Computed values

PBE gives CoAgAlAs [Pm] (-2.25% biaxial strain in the (001) plane) a longest distance from Ag to its first shell of neighbours of 3.103 Å and a strain normal to the (001) plane of 2.493 %.
PBEsol gives Lu2Mn2O7 [Fd-3m] a density of 8.174 g/cm³, a mean distance to the nearest neighbour of 1.954 Å, a lattice constant a of 9.759 Å and a mean distance from the Lu site to its 2 nearest neighbours of 2.113 Å. When it is measured, a = 9.803 Å (powder, X-ray diffraction).
PET-OMat-S (machine-learned potential) gives SnCa<sub>6</sub>GeO<sub>2</sub> [P4/mmm, #123] (P4/mmm ordering, 33% unlike pairs) an energy relative to the Fm-3m order of -2.953 meV/atom.
r2SCAN predicts that Nb<sub>4</sub>TaN<sub>5</sub> [Cm, #8] ((001) in-plane biaxial strain of -1.5%) has a volume of 11 Å³/atom.
PBE+D3(BJ) gives As2I2SnZr [P2/m] (+3% (100) biaxial strain) a lattice constant a of 6.338 Å, a lattice constant b of 4.017 Å, a lattice constant c of 7.101 Å, a density of 5.638 g/cm³, a mean distance to the nearest neighbour of 2.785 Å and a shortest distance from Zr to its first shell of neighbours of 2.701 Å.
PBEsol predicts that LuScO<sub>3</sub> [R-3c, #167] (remark: doubtful) has a hole mass (harmonic mean over directions) of 0.738 m_e.
HSE06@PBE predicts that Te3MoO12 [R-3] has a computed band gap of 3.2 eV.
PBE predicts that Hf3ZrO8 [Pmm2] (+0.8% biaxial strain in the (001) plane) has a lattice constant a of 3.627 Å, a lattice constant b of 7.251 Å, a lattice constant c of 5.225 Å, a density of 9.121 g/cm³, a mean distance to the nearest neighbour of 2.074 Å and a shortest distance from Zr to its first shell of neighbours of 2.084 Å.
WC predicts that PbSnO<sub>3</sub> (lead metastannate) [Pm-3m, #221] (at a pressure of 10 GPa) has a computed band gap of 2.1 eV. In the lab, PbSnO3 (Fd-3m) at ambient pressure shows a band gap of 2.8 eV (powder, UV-vis diffuse reflectance).
HSE06@PBE predicts that SnZrSr<sub>2</sub>O<sub>6</sub> [I4/m, #87] ((100) in-plane biaxial strain of -1.6%) has a computed band gap of 6.2 eV.
r2SCAN gives PdSe (palladium(II) selenide) [P6<sub>3</sub>mc, #186] a density of 7.006 g/cm³, a mean distance to the nearest neighbour of 2.444 Å, a lattice constant a of 3.740 Å, a lattice constant c of 7.257 Å and a shortest distance from Pd to another atom of 2.444 Å. In the lab, PdSe (P42/m) shows a density of 7.8 g/cm³.
rVV10 predicts that Sn3C2Ge [P3m1] (at 6 GPa) has a density of states within about 0.4 eV of the Fermi level of 0.207 states/eV per atom.